Simulation summary

crystal & space group & case & theory & remark & magnetic moment per atom [μB/atom] & experimental value \\
\hline
CdTiH3F3 & Pmmm & - & DFT-PBEsol & - & 0.05 & - \\
monoclinic Li3Ni11As7 & Pm & - & DFT-PBE & - & 0.00 & - \\
monoclinic CsFe2P6O18 & Cm & - & DFT-r2SCAN & - & 0.33 & - \\
C1b NiMnSb & - & - & DFT (LDA) & - & 1.32 & saturation moment per atom 1.317 μB (half-Heusler, MgAgAs-type C1b, single crystal, 2 K, SQUID-VSM magnetometry) \\
trigonal Co2PdNi3 & P3m1 & -4.5% biaxial strain in the (0001) plane & DFT-PBEsol & - & 0.91 & - \\
tetragonal Ca2CuFeO4 & P4/mmm & +3.6% biaxial strain in the (001) plane & RPBE & - & 0.45 & - \\
Ni & Fm-3m & - & DFT-PBEsol & - & 0.59 & saturation moment per atom 0.606 μB (fcc, 0 K) \\
tetragonal SrInMnO4 & I4mm & - & DFT-PBEsol & not the ground state & 0.47 & - \\
cubic EuCu & Pm-3m & - & DFT-r2SCAN & - & 3.66 & - \\
tetragonal Fe2PBr & P4mm & spins alternating (100) planes & PBE+D3(BJ) & - & 0.17 & - \\
tetragonal TiIrAl2 & I4/mmm & - & DFT-PBE & - & 0.33 & - \\
L10 NiFe & P4/mmm & - & DFT-r2SCAN & - & 1.76 & Fe0.5Ni0.5 (alloy, Fm-3m): saturation moment per atom 1.56 μB (single crystal, 300 K, disordered, volume magnetization) \\
orthorhombic Fe2CoPt2Ru3 & Pmm2 & on the lattice of Fe2CoPt2Ni3 & DFT-PBEsol & doubtful & 0.67 & - \\
rhombohedral TaV2MoSe6 & R3 & - & DFT-PBE & - & 0.31 & - \\
monoclinic ordered Co2Ge0.25Si0.75 & Pm & - & DFT-PBEsol & - & 0.15 & - \\
tetragonal Ba2MnFeO6 & P4/mmm & -2.4% uniaxial strain along [100] & revPBE & - & 0.69 & - \\
orthorhombic Fe2PdNiB2 & Fmm2 & on the lattice of Fe2CoNiB2 & DFT-PBE & - & 0.62 & - \\
NiCu3 & Pm-3m & on the lattice of PtCu3 & DFT-PBEsol & - & 0.00 & - \\
cubic Eu3FeO & Pm-3m & on the lattice of Eu3GaO & DFT-PBE & - & 4.71 & - \\
cubic CuAlCr4S8 & F-43m & - & DFT-PBEsol & - & 0.86 & - \\
fcc cobalt & - & - & PBE+rVV10L & - & 1.67 & saturation moment per atom 1.7 μB (close-packed cubic) \\
orthorhombic MnFeCoNi & Pmmm & on the lattice of MnFePtNi & DFT-PBEsol & - & 2.16 & unstrained MnFeCoNi (fcc, Fm-3m): saturation moment per atom 0.19 μB (as-cast, not at 0 K) \\
monoclinic FeMoSi2 & P2_1 & - & DFT-PBEsol & - & 0.07 & - \\
trigonal CrTiNbN3 & P-3m1 & P-3m1 order with 33% unlike pairs & TPSS & - & 0.38 & - \\
BaFe2HfO6 & R3 & - & DFT-HSE06 & - & 0.00 & - \\
alpha-iron & - & - & DFT-PBEsol & - & 2.10 & saturation moment per atom 2.2 μB (bcc, 0 K) \\
monoclinic Li4MnCo3O8 & C2/m & - & DFT-HSE06 & - & 0.25 & - \\
tetragonal CrTiN2 & P4/mmm & +3.6% uniaxial strain along [001] & DFT-r2SCAN & - & 0.66 & - \\
rhombohedral BiMn2SbO6 & R3 & spins ferromagnetic & DFT-PBE & - & 0.80 & - \\
orthorhombic CoFe2V2O8 & Cmce & - & PBE+U & - & 0.85 & - \\
trigonal CoHg5O6 & P3m1 & - & DFT-PBEsol & - & 0.27 & - \\
tetragonal manganese monoxide (MnO) & P4_2/mmc & - & DFT-PBE & not the ground state & 1.63 & - \\